Calculated properties

Within DFT-LDA, Cu2HgBr4 (I-42m, No. 121) is found to have an enthalpy of formation of -0.58 eV/atom.
IGZO (R3m, No. 160) was studied in DFT (PBEsol), where its electron band mass equals 0.19 m₀. Measurements on InGaZnO4 (amorphous) find an electron mass of 0.34 m_e.
Pb5Ge11 (P3m1) was studied in DFT (PBEsol), where its mean atomic volume equals 28.0 Å³ per atom.
Within DFT (PBEsol), Hf2CO (R-3m, No. 166) is found to have a density of states within about 0.2 eV of the Fermi energy of 0.265 states/eV per atom and a mean Fermi velocity ⟨v_F⟩ of 7.230 10⁵ m/s.
Within HSE06@PBE, BaCaHf2O6 (I-42m, No. 121) is found to have a theoretical lowest direct band-gap energy E_dir of 5.942 eV.
Gd3Au6Sn3Si2 (Pmmn, No. 59) was studied in PBE+U, where its a equals 4.469 Å, its b-axis lattice constant equals 13.44 Å and its lattice constant c equals 9.991 Å.
Within PBE+D3(BJ), Al5As4Sb (I-4m2) (+0.5% biaxial strain in the (001) plane) is found to have a theoretical lowest direct band-gap energy E_dir of 1.226 eV.
Pb2Zn2SSe3 (Pm, No. 6) was studied in DFT (PBEsol) (remark: doubtful), where its electron band mass equals 0.24 m₀.
Within HSE06 hybrid DFT, BeMgO2 (P3m1) is found to have a theoretical energy gap of 5.54 eV.
Within DFT (PBEsol), Zr4WC5 (R-3m, No. 166) ((0001)-plane biaxial strain: -1%) is found to have a density of states within about 0.2 eV of the Fermi energy of 0.237 states/eV per atom, an E_strain of 4.002 meV per atom and an average in-plane stress (tensile positive) of -5.354 GPa.
InGaPAs (Pm, No. 6) was studied in DFT (PBE) (remark: doubtful: it includes the strain energy of another functional's geometry), where its enthalpy of formation equals -0.28 eV/atom.
hexagonal zinc sulfide (-3% [11-20] uniaxial strain) was studied in DFT (PBEsol), where its mean atomic volume equals 19.0 Å³ per atom. In the lab, unstrained ZnS (P63mc) shows a volume of 19.81 Å³/atom (diffraction).
Within DFT (PBE), tantalum pentoxide (Cmmm, No. 65) ((100)-plane biaxial strain: +2%) (remark: without LO-TO splitting) is found to have an ω_max(Γ) of 803 cm⁻¹.
PbCdSSe (R3m) was studied in DFT (PBEsol), where its a equals 4.076 Å, its lattice constant c equals 19.92 Å, its ρ_calc equals 7.486 g/cm^3, its mean NN distance equals 2.815 Å, its shortest Se–neighbor distance in the first coordination shell equals 2.837 Å and its distance from Se to its farthest first-shell neighbor equals 3.008 Å.
Within DFT (PBE), Li2MgSn (Fm-3m, No. 225) (at the lattice parameters of Li2MgPb) (remark: without LO-TO splitting) is found to have an ω_max(Γ) of 304 cm⁻¹.
Within PET-OMat-S+D3(BJ) (machine-learned potential), TiSi5N8 (I-4, No. 82) is found to have an elastic modulus C44 of 151.2 GPa.
Within DFT (PBE), Pb2ZnSTe2 (P3m1) is found to have a harmonic mean of the directional hole effective masses of 0.522 m₀.
CoCu (P-6m2, No. 187) (+0.8% [11-20] uniaxial strain) was studied in DFT (PBE), where its magnetic moment per atom equals 0.79 μB/atom.
InBP2 (P3m1, No. 156) (+1% [0001] uniaxial strain) was studied in revPBE, where its density of states within about 0.2 eV of the Fermi energy equals 0.099 states/eV per atom, its E_strain equals 1.467 meV per atom and its stress along the uniaxial loading direction (positive for tension) equals 2.033 GPa.
Within r2SCAN meta-GGA, MgCdZn8Se10 (P3m1, No. 156) is found to have a mean atomic volume of 23.7 Å³ per atom.
Within PET-OMat-S (machine-learned potential), GaSc5N6 (P-6m2, No. 187) (remark: without LO-TO splitting) is found to have an ω_max(Γ) of 656 cm⁻¹.
Ge2SeSO6 (Pm, No. 6) was studied in DFT (PBE) (remark: doubtful: it includes the strain energy of another functional's geometry), where its enthalpy of formation equals -0.95 eV/atom.
Within SCAN, HfZrSO (P3m1) is found to have a theoretical energy gap of 0.00 eV.
Within DFT-LDA, SnGe (P3m1) (+2% biaxial strain in the (0001) plane) is found to have an E_strain of 7.354 meV per atom and an average in-plane stress (tensile positive) of 2.037 GPa.